Relaxed structures from a DFT study of Ga on Te's site in TeO2 (P41212)

They can include metastable forms and reference structures, such as a clean host or a free molecule. Learned potentials proposed many of the starting structures, and made any amorphous part.

A periodic cell (GaO32Te15, charge -3), relaxed in r2SCAN with forces of up to 0.23 eV/Å left:
48
Lattice="-9.6885 0 0 0 -9.6885 0 -4.8443 -4.8443 7.7035" pbc="T T T"
Ga -9.683 -9.683 0.006
Te -4.757 -9.512 0.007
Te -9.514 -4.752 0.005
Te -4.685 -4.682 0.007
O -7.773 -1.245 0.432
O -8.037 -6.093 0.521
O -3.088 -5.97 0.497
O -3.162 -1.115 0.553
O -4.178 -8.36 1.393
O -8.937 -3.632 1.402
O -4.084 -3.566 1.397
O -8.977 -8.477 1.605
Te -7.567 -7.297 1.938
Te -2.513 -7.143 1.864
Te -7.371 -2.284 1.892
Te -2.521 -2.199 1.94
O -10.827 -5.546 2.398
O -6.056 -5.404 2.384
O -6.101 -10.294 2.454
O -11.149 -10.289 2.659
O -8.595 -11.42 3.231
O -3.77 -11.481 3.311
O -3.583 -6.531 3.271
O -8.449 -6.53 3.462
Te -4.973 -4.956 3.821
Te -9.802 -9.815 3.896
Te -4.963 -9.804 3.858
Te -9.79 -4.944 3.856
O -11.377 -3.604 4.253
O -6.641 -8.613 4.405
O -11.377 -8.425 4.444
O -6.578 -3.75 4.486
O -5.448 -6.303 5.057
O -10.25 -10.898 5.332
O -5.453 -10.943 5.262
O -10.39 -5.981 5.316
Te -12.143 -12.409 5.776
Te -7.131 -12.215 5.825
Te -7.047 -7.363 5.774
Te -11.988 -7.354 5.851
O -13.323 -4.131 6.11
O -13.208 -9.018 6.321
O -8.414 -8.925 6.318
O -8.48 -4.089 6.313
O -10.941 -12.879 7.195
O -5.965 -8.003 7.162
O -10.818 -7.929 7.218
O -6.092 -12.616 7.285
